Simulation summary

Within PBEsol, KRb3Pd2H4 (Amm2, no. 38) (-2.4% [010] uniaxial strain) is found to have a lowest optical phonon at the zone centre (negative if imaginary) of 36.27 cm⁻¹.
SrCu2Si2 (I4/mmm) was studied in r2SCAN, where its resistivity at 300 K equals 10.1 μΩ cm.
Within HSE06, Mg2Hg4Se3S3 (P1, no. 1) is found to have an energy of formation of -0.68 eV per atom.
Within MS-PBEl, In3AuSb4 (I-42m, no. 121) is found to have an energy of formation of -0.03 eV per atom.
CoAuCu (P3m1, no. 156) ((11-20)-plane biaxial strain: +3%) was studied in HISS, where its computed band gap equals 0.00 eV.
Within PBEsol, WC2 (R-3m, no. 166) (in the WB2 lattice) is found to have a density of states within about 0.2 eV of the Fermi level of 0.383 states/eV per atom.
Within PBEsol+D3(BJ), MgLu2GeO6 (R3, no. 146) ((0001)-plane biaxial strain: -2.4%) is found to have a computed smallest direct gap of 4.447 eV.
V3MoCu4Al4 (I4mm, no. 107) was studied in vdW-DF-cx (remark: doubtful: it includes the strain energy of another functional's geometry), where its energy of mixing from VCuAl and MoCuAl in the P4/nmm structure equals -5.687 meV/atom.
Ca2MgPd2 (Immm, no. 71) ((001)-plane biaxial strain: +1.6%) was studied in PET-OMAD-S (machine-learned potential), where its energy relative to the unstrained cell equals 4.110 meV/atom and its mean in-plane stress, positive in tension equals 1.830 GPa.
Within r2SCAN, Fr2KI3 (P-3m1, no. 164) is found to have a volume of 56.0 Å³ per atom.
Sr2SnO4 (strontium orthostannate) (Cmce, no. 64) was studied in r2SCAN, where its volume equals 14.9 Å³ per atom.
Within LDA, VRh (Pm-3m, no. 221) (remark: without LO-TO splitting) is found to have a top optical phonon of 146 cm⁻¹.
Cd2Si3GeO10 (P-1, no. 2) was studied in MACE-MPA-0 (machine-learned potential), where its volume equals 10.8 Å³ per atom.
Cs2Li2Cd2Te3Se (C2, no. 5) was studied in HSE06, where its computed band gap equals 2.37 eV.
SrSnF6 (P312, no. 149) was studied in LDA, where its mean electron mass equals 0.68 electron masses.
ZrNiAuAl (P-6m2) was studied in PBEsol, where its volume equals 16.2 Å³ per atom.
Within HSE06, CuNbO3 (C2/m, no. 12) ((001)-plane biaxial strain: +0.8%) is found to have a computed smallest direct gap of 2.209 eV. Experiment gives unstrained CuNbO3 (C2/m) a smallest direct gap of 2.09 eV (powder, diffuse reflectance).
Within PBEsol, Na2CaPbBr6 (R3, no. 146) (remark: without LO-TO splitting) is found to have a top optical phonon of 185 cm⁻¹.
GeSi7 (Cm, no. 8) was studied in PBEsol on HSE06 bands with spin–orbit coupling, where its electron mobility at 300 K (mean over directions) equals 1365 cm²/(V s) and its hole mobility at 300 K (mean over directions) equals 824.7 cm²/(V s).
Zr2InC (Cm, no. 8) was studied in optPBE-vdW, where its density of states within about 0.4 eV of the Fermi level equals 0.423 states/eV per atom.
Within AM05, CdLa3O (Pm-3m, no. 221) (+2% [110] uniaxial strain) is found to have an energy relative to the unstrained cell of 2.499 meV/atom and a uniaxial stress, positive in tension of 1.695 GPa.
CsKRb2Li4Te4 (I4mm, no. 107) ((001)-plane biaxial strain: -0.75%) was studied in PBEsol, where its volume equals 31.3 Å³ per atom.
Within LDA, VSi2C3 (P3m1, no. 156) is found to have a density of states within about 0.2 eV of the Fermi level of 0.500 states/eV per atom and a largest spin moment on one atom of 0.000 μB.
SnGe7C2 (I-4m2, no. 119) ((100)-plane biaxial strain: +1%) was studied in LDA, where its volume equals 18.3 Å³ per atom.
Pb2Sn2CdTe5 (P3m1, no. 156) was studied in r2SCAN+SOC, where its hole mass (harmonic mean over directions) equals 0.460 m_e.
Nb2CN (P63/mmc, no. 194) was studied in r2SCAN, where its volume equals 11.2 Å³ per atom.
Within PBEsol, Bi2In2S5O (P1, no. 1) ((010)-plane biaxial strain: -1.5%) is found to have a static permittivity of 37.1.
zinc-blende mercuric telluride (under uniaxial strain of +3% in the [111] direction, other dimensions fixed) was studied in PET-OMat-S (machine-learned potential), where its energy relative to the unstrained cell equals 6.821 meV/atom and its uniaxial stress, positive in tension equals 1.843 GPa.
Within r2SCAN, Fe3Cu (I4/mmm, no. 139) is found to have a net moment of 2.11 μB per atom.
Within DD-PBE0, ScBiSbInO6 (R3, no. 146) (under an applied pressure of 2 GPa) is found to have a computed band gap of 4.46 eV.
K2NaH2F (Cm, no. 8) (+2.4% (001) biaxial strain, out-of-plane dimension fixed) was studied in PET-MAD-S 1.6 (machine-learned potential), where its energy relative to the unstrained cell equals 3.193 meV/atom and its mean in-plane stress, positive in tension equals 1.098 GPa.
Within r2SCAN, LiRbTe (F-43m, no. 216) is found to have an energy of formation of -0.96 eV per atom.